First-principles data

At the GGA-PBE level, MnCo7 in P4/mmm (-1% equibiaxial strain in (110)) shows an electronic density of states near the Fermi level (within about 0.2 eV) of 1.244 states/eV per atom, a spin polarisation near the Fermi level of -67.36 %, a largest atomic spin magnetic moment of 2.963 Bohr magnetons, a ΔE vs. the undeformed cell of 2.671 meV/atom and a half-trace of the in-plane stress tensor (compression negative) of -3.859 GPa. At the PET-MAD-S 1.6 (machine-learned potential) level, K2Cd3Ga3 in R3m (remark: without LO-TO splitting) shows a highest phonon wavenumber at q = 0 (without LO–TO splitting) of 189 1/cm. At the PBE+D3(BJ) level, HfS2 in P-3m1 (same cell size and shape as HfSe2) shows a C33 of 9.17 GPa and a C44 of 5.24 GPa. According to MACE-MPA-0 (machine-learned potential), CeFeSi in P4/nmm has an average volume per atom of 18.0 A^3/atom. According to GGA-PBEsol, MgCd2O3 in P-3m1 has a theoretical energy band gap of 0.59 eV. At the GGA-PBE level, Pb2BiTaO6 in Amm2 (+0.8% equibiaxial strain in (001)) shows a longest Ta–X distance (X = first-shell neighbor) of 1.936 Å and a perpendicular strain ε⊥ along the (001) normal of -1.625 %. At the HSE06@PBE level, Pb2GaNbO6 in P4/mmm (-0.5% equibiaxial strain in (100)) shows a theoretical energy band gap of 2.66 eV. At the r²SCAN level, HfNb2N3 in C2/m shows an electronic density of states near the Fermi level (within about 0.4 eV) of 0.292 states/eV per atom. At the GGA-PBE level, calcite-type VBO3 (NM calculation) shows an electronic density of states near the Fermi level (within about 0.2 eV) of 1.422 states/eV per atom. Experiment gives SrZn2Sb2 (P-3m1) a = 4.5, c = 7.716 Å (diffraction). According to r²SCAN, SrZn2Sb2 in P-3m1 has a ρ of 5.626 g/cm³, a ⟨dNN⟩ of 2.835 Å, an a of 4.511 Å, a cell length c of 7.735 Å and a ⟨d⟩ from the Sr site to its 6 NNs of 3.347 Å. At the MACE-MPA-0 (machine-learned potential) level, Sr2ZrTaO6 in P4/mmm shows a G_Hill of 75.00 GPa, an isotropic Young's modulus in the Voigt–Reuss–Hill (VRH) scheme of 195.0 GPa, a C11 of 255.5 GPa, a C12 of 142.1 GPa, a C13 of 88.59 GPa and a C33 of 310.5 GPa. According to HSE, an ultrathin sheet of GeSb2Te4 has a theoretical energy band gap of 1.11 eV. At the GGA-PBEsol level, CuAlO2 in P6_3/mmc (same cell size and shape as CuGaO2) shows a ⟨dNN⟩ of 1.913 Å and a ⟨d⟩ from the Al site to its 6 NNs of 1.968 Å. According to GGA-PBE, TiTaMo4 in P2/m (-0.75% equibiaxial strain in (001)) has an average volume per atom of 16.1 A^3/atom. At the r²SCAN level, Mg6ZnO7 in R-3m shows a theoretical energy band gap of 4.32 eV. At the HSE06@PBE level, AlB2N3 in Fmm2 (at p = 1.5 GPa) shows a theoretical energy band gap of 3.33 eV.